Calculations on NaN3 [I4/mcm] with r²SCAN yield a static dielectric constant of 7.2. As measured, NaN3 (R-3m) has a static permittivity of 6.4. With r²SCAN, we obtain for AuCsS [Cmcm] a static dielectric constant of 8.1. With r²SCAN, we obtain for Na2PdAs2 [Cmcm] a static dielectric constant of 20.0. Calculations on NaAuSe [Cmcm] with r2SCAN+rVV10 yield a static dielectric constant of 16.9. With r²SCAN, we obtain for Na2SbAsF12 [P312] a static dielectric constant of 3.9. Calculations on CaSnF6 [R-3] with r²SCAN yield a static dielectric constant of 4.7. Calculations on NaBaLaCl6 [P3] with r²SCAN yield a static dielectric constant of 9.4. With r2SCAN+rVV10, we obtain for PbCsClF2 [I4mm] a static dielectric constant of 14.6. Calculations on ordered Na0.5Li0.5F [P3m1] with r2SCAN+rVV10 yield a static dielectric constant of 5.1. With r²SCAN, we obtain for BaC4O4 [I41/a] a static dielectric constant of 8.2. Calculations on VZnLiO4 [Cmcm] with r²SCAN yield a static dielectric constant of 11.8. As measured, VZnLiO4 (R-3) has a static permittivity of 7.6 (microwave dielectric measurement). With r²SCAN, we obtain for Sr(N3)2 [R-3m] a static dielectric constant of 8.8. As measured, Sr(N3)2 (Fddd) has a static permittivity of 8.3. With r2SCAN+rVV10, we obtain for HgI2O6 [P21] a static dielectric constant of 13.9. Calculations on ordered K0.5Na0.5AuTe [Ibam] with r²SCAN yield a static dielectric constant of 8.8. With r²SCAN, we obtain for β-UO2(SO4) [P21/c] a static dielectric constant of 8.7. Calculations on CaSiB2O6 [R-3] with HSE yield a static dielectric constant of 8.4.